formula & space group & system & method & remark & result & measured \\
\hline
trigonal In₃Pd₂ & P-3m1, no. 164 & +1% uniaxial strain along [11-20] & r2SCAN & - & volume per atom 20.0 A^3/atom & - \\
TiPt5 & Cmmm & - & EAM (force field) & without LO-TO splitting & top zone-centre optical mode 241 cm-1 & - \\
rhombohedral AuNa₃Se₂ & R-3c, no. 167 & - & r2SCAN & - & static dielectric constant ε_0 7.8 & - \\
orthorhombic Au₅Cr & Pmmm, no. 47 & - & PET-OMat-S (machine-learned potential) & - & volume per atom 17.5 A^3/atom & - \\
tetragonal ordered Mg₀.₇₅Zn₀.₂₅Se & P4/mmm, no. 123 & - & AM05 & - & CBM effective mass 0.23 m_0 & - \\
tetragonal Mg₃Sc₄Ti & P4/mmm, no. 123 & - & LDA & - & theoretical E_g 0.00 eV & - \\
TaVN & P31m & - & PBEsol & - & lowest zone-center optical phonon frequency (negative if imaginary) 140.1 cm-1; ab-plane electron-phonon resistivity at 300 K 36.94 μΩ cm; 300 K lattice-scattering resistivity along c 25.32 μΩ cm; EPC constant λ 0.327; 300 K electron mean free path 5.277 nm & - \\
Ac2SeSBr2 & P-4m2 & - & PET-OMat-S (machine-learned potential) & - & volume per atom 33.5 A^3/atom & - \\
cubic BRh₆Sc₂ & Fm-3m, no. 225 & on the lattice of Ti2Rh6B & HISS & - & theoretical E_g 0.00 eV & - \\
rhombohedral Cu₃SnSr₂ & R-3m, no. 166 & - & r2SCAN+D3(BJ)-ATM+SOC & - & density of states within about 0.2 eV of the Fermi energy 0.459 states/eV per atom & - \\
orthorhombic CoFeMnSn & Pmmm, no. 47 & - & HSE06 & doubtful: it relaxed to a cell whose proportions differ from the given one's by over 8% & net magnetization 2.19 μB per atom & CoFeMnSn (alloy, F-43m): saturation moment per atom 1.01 μB (SQUID magnetometry) \\
VPt & P4/mmm & - & r2SCAN & - & density of states within about 0.2 eV of the Fermi energy 0.622 states/eV per atom; ⟨v_F⟩ 4.915 10⁵ m/s & - \\